| Compound | Space group | System | observed | Method | Remark | Result |
|---|---|---|---|---|---|---|
| Pb2HfNbO6 | P4/mmm | - | - | PBEsol | - | volume 13.5 Å^3/atom |
| stage-1 rubidium graphite | - | - | - | PBE+D3(BJ) | doubtful | density of states within about 0.4 eV of the Fermi energy 0.182 states/eV per atom |
| Sr3CrMn2O9 | R3m | - | - | PBE+U | - | volume 12.5 Å^3/atom |
| InGaPAs | Cm | uniaxial [010] strain of +0.75% | - | revPBE | - | calculated band gap 0.55 eV |
| MgZnO2 | P-4m2 | - | - | optB88-vdW | - | reciprocal of the direction-averaged inverse hole effective mass 0.803 m₀ |
| CuAu-I ordered InGaAs2 | P-4m2 | - | - | PBE | - | ΔHf -0.26 eV/atom |
| SnMgS2 | P-6m2 | - | - | rev-vdW-DF2 | - | calculated band gap 0.00 eV |
| PdAu | R-3m | -1.5% biaxial strain in the (10-10) plane | - | PBE | - | volume 16.5 Å^3/atom |
| ZrSi3O8 | R3m | at 1.5 GPa | - | PBE | - | volume 20.0 Å^3/atom |
| TaNbN2 | P-6 | -3% uniaxial strain along [0001] | - | PET-OMAD-S (machine-learned potential) | - | strain energy 17.70 meV atom⁻¹; longitudinal stress in uniaxial tension (+) or compression (−) -16.87 GPa |
| beta-InSe | P63/mmc | at 2 GPa | InSe (P63/mmc) at ambient pressure: a = 4, c = 16.62 Å (powder, X-ray diffraction); InSe (hexagonal, P63/mmc) at ambient pressure: density 5.55 g/cm³ | PBE+D3(BJ) | - | cell length a 3.955 angstrom; unit-cell edge length c 16.27 angstrom; crystallographic density Dx 5.839 g cm⁻³; average nearest-neighbour interatomic distance 2.631 angstrom; shortest Se–X distance (X in the first shell) 2.631 angstrom; maximum first-shell bond length around selenium 2.631 angstrom |
| bcc sodium | - | - | bulk modulus 6.8 GPa (bcc, 298 K) | PBE | - | B0 8 GPa |
| cubic molybdenum trioxide | - | - | - | r2SCAN+SOC | - | B0 231 GPa |
| ZrPtS4 | C2/m | uniaxial [001] strain of +0.8% | - | optB88-vdW | - | me* 0.38 m₀ |
| alpha-TiNBr | Pmmn | +1.5% biaxial strain in the (001) plane | - | PBE+D3(BJ) | doubtful | me* 0.26 m₀ |
| TiMo6Al | Pm-3 | - | - | EAM (force field) | - | volume 16.4 Å^3/atom |
| Pt8GeSi3 | P2/m | - | - | PET-OMAD-S (machine-learned potential) | - | shear modulus (VRH average) 54.38 GPa; VRH Young's modulus 150.3 GPa |
| tantalum phosphide (TaP) | P-6m2 | - | TaP (NbAs type, I41md): density 10.9 g/cm³ | PBE | - | cell length a 3.321 angstrom; unit-cell edge length c 3.335 angstrom; crystallographic density Dx 11.05 g cm⁻³; average nearest-neighbour interatomic distance 2.541 angstrom; shortest P–X distance (X in the first shell) 2.541 angstrom; maximum first-shell bond length around phosphorus 2.541 angstrom |
| CdZnSe2 | P3m1 | -3% strain along [1-100], no Poisson relaxation | - | PBEsol | - | average nearest-neighbour interatomic distance 2.469 angstrom; shortest Cd–X distance (X in the first shell) 2.579 angstrom; maximum first-shell bond length around cadmium 2.603 angstrom |
| InGaAlAs3 | P3m1 | - | - | PBEsol | - | B0 65 GPa |
| CuAu-ordered InGaSb2 | P-4m2 | - | - | PBEsol+D3(BJ) | - | volume 30.3 Å^3/atom |
| BaSrHfZrO6 | R-3m | uniaxial [1-100] strain of -1% | - | PBEsol | - | me* 0.48 m₀ |
| BaCaTi2O6 | Fm-3m | +1.5% biaxial strain in the (111) plane, other dimensions held | - | r2SCAN+SOC | - | strain energy 7.477 meV atom⁻¹; mean biaxial stress (tension positive) 6.367 GPa |
| skutterudite LaFe4As12 | - | - | - | optB86b-vdW | - | max. atomic spin moment ms 0.221 μ_B |